First-principles data

Calculations on Mg3RhGa2 (Immm) (-2% uniaxial strain along [100]) with PBEsol (remark: without LO-TO splitting) yield an ω_max(Γ) of 303 cm-1.

With MACE-MPA-0 (machine-learned potential), we obtain for Sr2Zn2GeSn (P-6m2) (remark: without LO-TO splitting) an ω_max(Γ) of 195 cm-1.

Calculations on ScAlSb2S6 (R3m) with rVV10 (remark: without LO-TO splitting) yield an ω_max(Γ) of 356 cm-1.

With PET-OMat-S (machine-learned potential), we obtain for W2AlGaS8 (Cm) (+6.75% shear, axes [010] and [100]) (remark: without LO-TO splitting) an ω_max(Γ) of 440 cm-1.

Calculations on ordered PbSe0.8Te0.2 (R3m) with PBEsol (remark: without LO-TO splitting) yield an ω_max(Γ) of 164 cm-1.

Measurements on BiSBr (Pnma) find a highest zone-centre phonon of 287 cm⁻¹ (at room temperature, by Raman spectroscopy, on crystals). With r²SCAN+D3(BJ), we obtain for BiSBr (P3m1) (remark: without LO-TO splitting) an ω_max(Γ) of 258 cm-1.

With PBEsol, we obtain for MgBi4O8 (P-1) (+2% (001) biaxial strain) (remark: without LO-TO splitting) an ω_max(Γ) of 517 cm-1.

Calculations on BaAgSi6 (P4/mmm) with HSE06 (remark: without LO-TO splitting) yield an ω_max(Γ) of 444 cm-1.

Calculations on TiPtAuCu (I-4m2) with r²SCAN (remark: without LO-TO splitting) yield an ω_max(Γ) of 230 cm-1.

As measured, H2 (P63/mmc) at ambient pressure has a highest zone-centre phonon of 4150 cm⁻¹ (coherent Raman spectroscopy of the Q1(0) vibron). With rVV10, we obtain for H (I4/mmm) (under an applied pressure of 1 GPa) (remark: without LO-TO splitting) an ω_max(Γ) of 4390 cm-1.

Calculations on NbRuAl (P-6m2) with PET-OMAD-S (machine-learned potential) (remark: without LO-TO splitting) yield an ω_max(Γ) of 365 cm-1.

With rev-vdW-DF2, we obtain for TiRuIrAl (F-43m) (remark: without LO-TO splitting) an ω_max(Γ) of 324 cm-1.